DFT results

formula & symmetry & case & method & remark & result & observed \\
\hline
HfZrO4 & P4/mmm & - & PBE & doubtful & CBM effective mass 0.88 m₀ & - \\
Rb$_4$Se$_4$Ti & P-43m & - & r²SCAN & - & calculated direct band gap 2.570 eV & - \\
BaO$_6$SrTi$_2$ & P4/mmm & - & revPBE & - & calculated direct band gap 2.047 eV & BaO6SrTi2 (alloy, Pm-3m): smallest direct gap 3.96 eV (film, optical transmittance) \\
O$_3$Y$_2$ & P-42$_1$c & - & HSE06@PBE & - & calculated direct band gap 5.000 eV & O3Y2 (Ia-3): band gap 5.7 eV \\
HfO$_6$Sn$_2$Ti & Amm2 & lattice parameters set to Pb$_2$HfTiO$_6$ values & PBEsol & - & average nearest-neighbor distance ⟨d$_{NN}$⟩ 1.973 Å; average Sn-site bond length (5 nearest neighbors) 2.461 Å & - \\
MoO$_6$W & P2$_1$ & uniaxially strained by +3% along [100], zero transverse strain & SevenNet-l3i5 (machine-learned potential) & doubtful & energy difference ΔE with respect to the unstrained lattice 4.742 meV/atom; σ (uniaxial, tension positive) 3.219 GPa & - \\
C$_2$GeSi & P-6m2 & - & rev-vdW-DF2 & - & volume 15 Å³/atom & - \\
Si$_3$Sn & R3m & uniaxially strained by +0.5% along [11-20] & PET-OMAD-S (machine-learned potential) & - & lowest optical-branch frequency at the BZ center (negative for an imaginary mode) 63.16 1/cm & - \\
HfMoS$_8$Zr$_2$ & C2/m & - & PBE & - & formation energy per atom -1.3 eV atom⁻¹ & - \\
NbS$_2$Se$_2$W & P-6m2 & - & GFN1-xTB (tight binding) & - & density of states within about 0.2 eV of the Fermi energy 0.822 states/eV per atom & - \\
HgSe$_2$Zn & P3m1 & - & Stillinger-Weber (force field) & - & volume 25 Å³/atom & - \\
ScNbZr2H6 & Amm2 & at 1.5 GPa & r²SCAN & - & density of states within about 0.2 eV of the Fermi energy 0.504 states/eV per atom & - \\
MgO$_4$Zn$_3$ & Cm & - & PBE & - & formation energy per atom -1.7 eV atom⁻¹ & - \\
C$_8$PbSi$_7$ & R3m & - & PET-OMAD-S (machine-learned potential) & - & formation energy per atom 0.1 eV atom⁻¹ & - \\
Cd3Zn3S5Se & Cm & - & optB88-vdW & - & CBM effective mass 0.14 m₀ & - \\
As$_2$Co$_2$CuO$_8$ & P1 & - & PBE+U & - & volume 13 Å³/atom & - \\
Fe$_3$SSe$_2$ & P-3m1 & - & SevenNet-l3i5 (machine-learned potential) & without LO-TO splitting & highest optical phonon frequency at Γ 260 1/cm & - \\
MoTa & R-3m & - & PBE & doubtful: it includes the strain energy of another functional's geometry & formation energy per atom 0.2 eV atom⁻¹ & - \\
GeSi & R-3m & (0001) in-plane biaxial strain of +1.5% & Tersoff (force field) & - & volume 22 Å³/atom & - \\
Se$_4$SnTi & P3m1 & P3m1 ordering, 50% unlike pairs & rVV10 & - & ρ 5.288 g/cm^3; average nearest-neighbor distance ⟨d$_{NN}$⟩ 2.643 Å; unit-cell edge length a 7.601 Å; lattice constant c 12.11 Å & - \\
S$_2$W & Pa-3 & under an applied pressure of 3 GPa & LDA (VWN) & doubtful: it includes the strain energy of another functional's geometry & ΔH relative to R3m 642.2 meV/atom & - \\
Cd2ZnS2Se & I-4m2 & -1% biaxial strain in the (001) plane & Stillinger-Weber (force field) & - & energy difference ΔE with respect to the unstrained lattice 1.680 meV/atom; direction-averaged in-plane stress σ$_{ip}$ (positive for tension) -1.141 GPa & - \\
Sb$_2$Te$_3$ & - & 2D sheet, under an in-plane biaxial strain of +1% & PBE & - & calculated band gap 0.6 eV & - \\
C$_2$NbTa & P4/mmm & - & WC & - & density of states within about 0.2 eV of the Fermi energy 0.333 states/eV per atom; avg. Fermi velocity v$_F$ 8.634 10⁵ m/s & - \\
NiO$_4$Tl$_2$ & Pnma & - & r²SCAN & - & net spin moment 0.0 μB/atom & - \\
CdGeIn$_2$O$_6$ & P-6m2 & under an applied pressure of 5 GPa & MACE-MPA-0 (machine-learned potential) & - & volume 13 Å³/atom & - \\
AlN$_3$Sc$_2$ & Immm & (001) in-plane biaxial strain of +3% & AM05 & doubtful & CBM effective mass 0.32 m₀ & - \\
CGePb$_2$ & P3m1 & - & PBEsol & - & elastic stiffness constant C$_{33}$ 98.54 GPa; elastic stiffness constant C$_{44}$ 17.87 GPa & - \\
GeSi4 & R3m & -1% uniaxial strain along [0001] & PBE & - & volume 21 Å³/atom & - \\
Ag$_6$SnZn & Pmm2 & under an applied pressure of 5 GPa & PBEsol+SOC & - & density of states within about 0.2 eV of the Fermi energy 0.322 states/eV per atom & - \\
B2 AuCd & Pm-3m & - & rVV10 & without LO-TO splitting & highest optical phonon frequency at Γ 108 1/cm & - \\
rhombohedral GeTe & - & - & PBEsol & - & formation energy per atom -0.1 eV atom⁻¹ & formation enthalpy -7.8 kcal/mol (298 K) \\